DFT results

According to r2SCAN+D4, Al₂H₄O₉Si₂ (Cc) has a volume of 9.5 Å³ per atom. When Al2H4O9Si2 (Cc) is measured, the volume is 9.63 Å³/atom (diffraction). At the DFT (r2SCAN) level, HfW2N (P4/nmm) shows a volume of 13.9 Å³ per atom.